Calculations on Sr6Pd3P5 in Cm with r²SCAN yield a ratio of the middle to the lowest plasma frequency of 8.1. With GGA-PBE, we obtain for triclinic Al2BaTeSe6 in P1 a volume of 31.6 Å³/atom. Calculations on hexagonal ordered Hf0.5Ti0.5 in P-6m2 with r²SCAN yield a formation energy of 0.06 eV/atom. Experimentally, TiSe2 (P-3m1) has a volume of 21.60 Å³/atom (diffraction). With r²SCAN, we obtain for rhombohedral titanium selenide TiSe2 in R-3m a volume of 25.6 Å³/atom. Calculations on rhombohedral SbIO6 in R3 with r²SCAN+rVV10 yield a formation energy of -0.69 eV/atom. Calculations on monoclinic silver bismuth telluride AgBi5Te8 in C2/m with r²SCAN+rVV10 yield a formation energy of -0.22 eV/atom. With r²SCAN, we obtain for BaCaTi2O6 in Pmc21 a volume of 12.2 Å³/atom. With r²SCAN, we obtain for tetragonal molybdenum phosphide MoP in I4_1md a formation energy of -0.66 eV/atom. With HSE, we obtain for rhombohedral ordered In0.5Ga0.5S in R3m a computed band gap of 1.94 eV. With r²SCAN, we obtain for tetragonal Li-Lu-Ir compound Li25Lu6Ir5 in P4/mmm a share of sunlight that a flat surface absorbs of 20 %, a plasmonic quality −ε1/ε2 at 633 nm of 3.21, a reflectance at 633 nm of 85 %, a transmittance of daylight through a film 10 nm thick of 65 %, a contrast of the reflectance between polarisations at 633 nm of 4 points and a ratio of the second-greatest to the greatest of the three principal plasma energies of 1. With r²SCAN, we obtain for triclinic Sc3Li10TeBr17 in P1 a density of 3.63 g/cm³, an energy above competing phases of 25 meV/atom and a cohesive energy of 3.47 eV/atom. Calculations on tetragonal Ti2SiAs3 in P-4m2 with r²SCAN yield a formation energy of -0.67 eV/atom. Calculations on tetragonal lithium calcium titanium nitride Li2CaTi2N4 in I4_1/acd with HSE yield a computed band gap of 3.48 eV. With r²SCAN+U, we obtain for tetragonal lithium uranium oxide Li3UO4 in I4/mmm a largest atomic moment of 0.84 μB, a magnetisation of 0.00 T and a lead of parallel spins over the best other order of -4 meV per magnetic atom. Calculations on trigonal cesium palladium bromide Cs2PdBr6 in P-3m1 with r²SCAN+rVV10 yield a formation energy of -1.15 eV/atom. Calculations on orthorhombic sodium cadmium arsenide NaCdAs in Pca2_1 with r²SCAN yield a formation energy of -0.45 eV/atom.